Comparing methods with experiment: volume

### KY(TeO3)2 (Pnma)
| source | value | notes |
|---|---|---|
| r2SCAN+rVV10 | 16.85 Å³/atom | calculated |
| DFT (LDA) | 15.81 Å³/atom | calculated |
| DFT-r2SCAN | 17.61 Å³/atom | calculated |
| DFT-HSE06 | 18.21 Å³/atom | calculated |
| rev-vdW-DF2 | 17.25 Å³/atom | calculated |
| DFT-PBEsol | 17.07 Å³/atom | calculated |
| MS2 | 17.53 Å³/atom | calculated |
| DFT-PBE | 18.75 Å³/atom | calculated |
| expt. | 17.39 Å³/atom | 298 K, diffraction |

### (NH4)2MoS4 (Pnma)
| source | value | notes |
|---|---|---|
| r2SCAN+rVV10 | 13.34 Å³/atom | calculated |
| expt. | 13.54 Å³/atom | 173 K, diffraction |

### Zn2MnSiO4(OH)2 (P21/c)
| source | value | notes |
|---|---|---|
| r2SCAN+U | 10.56 Å³/atom | calculated |
| expt. | 10.60 Å³/atom | diffraction |

### 1T-Nb2CS2 (P-3m1)
| source | value | notes |
|---|---|---|
| r2SCAN+D4 | 16.2 Å³/atom | calculated |
| BEEF-vdW | 16.93 Å³/atom | calculated |
| DFT-r2SCAN | 16.61 Å³/atom | calculated |
| r2SCAN+D3(BJ) | 15.89 Å³/atom | calculated |
| optB86b-vdW | 15.94 Å³/atom | calculated |
| PBE+D3(BJ) | 15.35 Å³/atom | calculated |
| DFT (LDA) | 15.04 Å³/atom | calculated |
| rev-vdW-DF2 | 15.92 Å³/atom | calculated |
| expt. | 15.82 Å³/atom | diffraction |

### KLuMo2O8 (Pbcn)
| source | value | notes |
|---|---|---|
| DFT-r2SCAN | 15.21 Å³/atom | calculated |
| expt. | 14.95 Å³/atom | 100 K, diffraction |

### C2H2N10Rb2 (P21/c)
| source | value | notes |
|---|---|---|
| r2SCAN+rVV10 | 12.62 Å³/atom | calculated |
| expt. | 13.02 Å³/atom | 100 K, diffraction |

### Dy3ReO7 (C2221)
| source | value | notes |
|---|---|---|
| DFT-r2SCAN | 13.12 Å³/atom | calculated |
| expt. | 13.35 Å³/atom | diffraction |

### Na4OI2 (I4/mmm)
| source | value | notes |
|---|---|---|
| r2SCAN+rVV10 | 23.94 Å³/atom | calculated |
| DFT-HSE06 | 24.83 Å³/atom | calculated |
| rev-vdW-DF2 | 24.62 Å³/atom | calculated |
| DFT-PBE | 25.54 Å³/atom | calculated |
| SevenNet-l3i5 (machine-learned potential) | 25.5 Å³/atom | calculated |
| DFT-r2SCAN | 24.52 Å³/atom | calculated |
| MS-PBEl | 26.17 Å³/atom | calculated |
| DFT-PBEsol | 24.35 Å³/atom | calculated |
| expt. | 24.67 Å³/atom | diffraction |
| expt. | 25.03 Å³/atom | diffraction |

### 87R-SiC
| source | value | notes |
|---|---|---|
| DFT-HSE06 | 10.28 Å³/atom | calculated |
| r2SCANh | 10.27 Å³/atom | calculated |
| DFT-PBEsol | 10.33 Å³/atom | calculated |
| PET-OMAD-S+D3(BJ) (machine-learned potential) | 10.17 Å³/atom | calculated |
| r2SCAN+D4 | 10.26 Å³/atom | calculated |
| MACE-MPA-0 (machine-learned potential) | 10.57 Å³/atom | calculated |
| SG4 | 10.26 Å³/atom | calculated |
| DFT-r2SCAN | 10.33 Å³/atom | calculated |
| expt. | 10.34 Å³/atom | diffraction |
| expt. | 10.36 Å³/atom | diffraction |

### ErTiGe (P4/nmm)
| source | value | notes |
|---|---|---|
| optPBE-vdW | 21.43 Å³/atom | calculated |
| MACE-MPA-0 (machine-learned potential) | 20.33 Å³/atom | calculated |
| SevenNet-l3i5 (machine-learned potential) | 20.69 Å³/atom | calculated |
| DFT-r2SCAN | 20.49 Å³/atom | calculated |
| LDA+U | 20.3 Å³/atom | calculated |
| DFT-PBE | 20.65 Å³/atom | calculated |
| DFT-PBEsol | 20.37 Å³/atom | calculated |
| expt. | 20.07 Å³/atom | diffraction |
| expt. | 20.22 Å³/atom | diffraction |

### NpO2 (Fm-3m)
| source | value | notes |
|---|---|---|
| rVV10+U | 13.99 Å³/atom | calculated |
| DFT-HSE06 | 13.2 Å³/atom | calculated |
| MACE-MPA-0 (machine-learned potential) | 13.04 Å³/atom | calculated |
| r2SCAN+U | 13.41 Å³/atom | calculated |
| DFT-PBEsol | 12.59 Å³/atom | calculated |
| PET-OMat-S (machine-learned potential) | 13.13 Å³/atom | calculated |
| DFT-r2SCAN | 13.34 Å³/atom | calculated |
| HSEsol | 12.91 Å³/atom | calculated |
| expt. | 13.37 Å³/atom | diffraction |

### Er2Ti3Si4 (P41212)
| source | value | notes |
|---|---|---|
| DFT-r2SCAN | 17.55 Å³/atom | calculated |
| expt. | 17.21 Å³/atom | diffraction |

### Rb3Au3Sb2 (R-3m)
| source | value | notes |
|---|---|---|
| PBEsol+D3(BJ) | 28.81 Å³/atom | calculated |
| DFT (LDA) | 29.33 Å³/atom | calculated |
| DFT-PBE | 35.12 Å³/atom | calculated |
| DFT-PBEsol | 32.14 Å³/atom | calculated |
| DFT-r2SCAN | 33.65 Å³/atom | calculated |
| PET-MAD-S 1.6 (machine-learned potential) | 33.17 Å³/atom | calculated |
| HSEsol | 32.62 Å³/atom | calculated |
| MACE-MPA-0 (machine-learned potential) | 34.96 Å³/atom | calculated |
| expt. | 32.49 Å³/atom | diffraction |

### A15 Cr3Ga (Pm-3n)
| source | value | notes |
|---|---|---|
| MS2 | 12.05 Å³/atom | calculated |
| rev-vdW-DF2 | 11.89 Å³/atom | calculated |
| revPBE+D3 | 11.61 Å³/atom | calculated |
| DFT-r2SCAN | 14.39 Å³/atom | calculated |
| B3LYP | 15.78 Å³/atom | calculated |
| DFT-PBEsol | 11.66 Å³/atom | calculated |
| PBE0 | 15.47 Å³/atom | calculated |
| DFT-PBE | 12.1 Å³/atom | calculated |
| expt. | 12.58 Å³/atom | diffraction |

### C10H8F2O2 (P-1)
| source | value | notes |
|---|---|---|
| r2SCAN+rVV10 | 8.7 Å³/atom | calculated |
| expt. | 9.37 Å³/atom | 218 K, diffraction |

### (NH4)2S2O8 (P21/c)
| source | value | notes |
|---|---|---|
| r2SCAN+rVV10 | 9.01 Å³/atom | calculated |
| expt. | 9.41 Å³/atom | 153 K, diffraction |
| expt. | 9.40 Å³/atom | 118 K, diffraction |